As<sub>2</sub>Ge<sub>2</sub>STe<sub>4</sub> (space group R3m), -1% (0001) biaxial strain by rev-vdW-DF2 -> elastic strain energy 1.616 meV/atom, mean in-plane stress σ<sub>∥</sub> (positive = tensile) -0.955 GPa
hafnium zirconium niobium nitride HfZr<sub>2</sub>Nb<sub>2</sub>N<sub>5</sub> (space group R3m), +1% uniaxial deformation along [0001] by GGA-PBE -> DOS within ~0.2 eV of E<sub>F</sub> 0.359 states/eV per atom, elastic strain energy 0.961 meV/atom, longitudinal stress in uniaxial tension (+) or compression (−) 2.891 GPa
Li2SbNbO6 (space group R-3), -0.75% uniaxial strain along [0001] by GGA-PBE -> lowest zone-centre optic mode frequency (negative when imaginary) 117.1 1/cm
CuLu<sub>3</sub>S<sub>3</sub>Te<sub>2</sub> (space group P-62m), ε<sub>biax</sub> = +3% in the (10-10) plane, all other strains zero by PBEsol+D3 -> electron effective mass m* 0.56 m_e
24R-CSi, -1% (0001) biaxial strain by PET-OMat-S (machine-learned potential) -> elastic strain energy 3.858 meV/atom, mean in-plane stress σ<sub>∥</sub> (positive = tensile) -6.016 GPa
HfO<sub>4</sub>Si (space group P-4m2) by MACE-MPA-0 (machine-learned potential) -> atomic volume 10.7 Å³/atom; vs experiment: HfO4Si (I41/amd): volume = 10.73 Å³/atom (diffraction)
TaNbCo6 (space group P4/mmm) by GGA-PBE -> a-axis lattice constant 3.631 Å, c 7.262 Å, crystallographic density D<sub>x</sub> 10.88 g/cm³, mean nearest-neighbor separation 2.567 Å, shortest center-to-vertex distance in the Ta coordination polyhedron 2.568 Å, maximum first-shell bond length around tantalum 2.569 Å
Sr2HfSnO6 (space group P4/mbm) by GGA-PBEsol -> crystallographic density D<sub>x</sub> 7.050 g/cm³, mean nearest-neighbor separation 2.163 Å, a-axis lattice constant 5.709 Å, c 8.217 Å
P-Cu<sub>2</sub>S<sub>4</sub>W, -1.5% (001) biaxial strain by PBE+D3(BJ) -> a-axis lattice constant 5.299 Å, c 5.110 Å, crystallographic density D<sub>x</sub> 5.083 g/cm³, mean nearest-neighbor separation 2.256 Å, shortest center-to-vertex distance in the W coordination polyhedron 2.242 Å, maximum first-shell bond length around tungsten 2.242 Å; vs experiment: unstrained Cu2S4W (P-42m): a = 5.415, c = 5.255 Å (powder XRD)
InGaAlP3 (space group P3m1), -2.25% uniaxial strain along [1-100] by GFN1-xTB (tight binding) -> elastic strain energy 3.323 meV/atom, longitudinal stress in uniaxial tension (+) or compression (−) -2.049 GPa
GeMg<sub>2</sub>O<sub>6</sub>Sn (space group R3) by GGA-PBE -> hole effective mass m<sub>h</sub>* harmonically averaged over directions 1.912 m_e
chromium tungsten vanadium oxide CrWVO<sub>6</sub> (space group P-42<sub>1</sub>m), +2.4% (001) biaxial strain by MACE-MPA-0 (machine-learned potential) -> atomic volume 11.5 Å³/atom
Au-Ag-In compound AuAgIn<sub>6</sub> (space group R-3m) by GGA-PBE -> crystallographic density D<sub>x</sub> 8.228 g/cm³, mean nearest-neighbor separation 3.019 Å, a-axis lattice constant 5.327 Å, c 24.48 Å, average distance from the In site to its first coordination shell 3.376 Å
gallium aluminum oxide Ga<sub>3</sub>AlO<sub>6</sub> (space group R3) by GGA-PBEsol -> electron effective mass m* 0.27 m_e
aluminum bismuth oxide AlBiO<sub>3</sub> (space group R-3), +2.4% (0001) biaxial strain by PBE+D3(BJ) -> a-axis lattice constant 5.156 Å, mean nearest-neighbor separation 1.971 Å, shortest center-to-vertex distance in the Bi coordination polyhedron 2.126 Å, maximum first-shell bond length around bismuth 2.126 Å
VAg3 (space group Pm-3m), -1% uniaxial strain along [111] by GGA-PBEsol -> net magnetization 0.88 μB/atom